Computed values

Within LAK, GaAl (Pm-3m) is found to have a calculated energy gap of 0.00 eV. Experiment gives Ga3AlN4 (alloy, P63mc) a band gap of 3.95 eV (film, 106 nm, 300 K, spectroscopic ellipsometry). Within GW (G₀W₀@PBEsol), Ga3AlN4 (P3m1) (+1% biaxial strain in the (0001) plane, other dimensions held) is found to have a calculated Eg^dir of 3.666 eV. When GaP (F-43m) is measured, the volume is 20.24 Å³/atom (diffraction). Within PBEsol, gallium(III) phosphide (R-3m, No. 166) is found to have an atomic volume of 20.2 Å³ per atom. Within r2SCAN, ZrIr3Si3Ge (Pm, No. 6) is found to have a mean density of states in a window of roughly ±0.2 eV centred on EF of 0.266 states/eV per atom. When MnPd3 (I4/mmm) is measured, the volume is 14.83 Å³/atom (diffraction). Cu3Au-type MnPd3 was studied in r2SCAN, where its atomic volume equals 14.9 Å³ per atom. AuCu5Cl6 (P3m1) was studied in LDA, where its orientationally averaged effective hole mass (harmonic average) equals 1.170 mₑ. KLi4NbO5 (P-1, No. 2) (biaxial ε∥ = -1.5%, (001) plane) was studied in PBEsol, where its calculated Eg^dir equals 4.039 eV. Within HSE06, a sheet of BiSbI6 (-2% uniaxial strain along a shortest lattice vector) is found to have an ionization energy of 6.82 eV.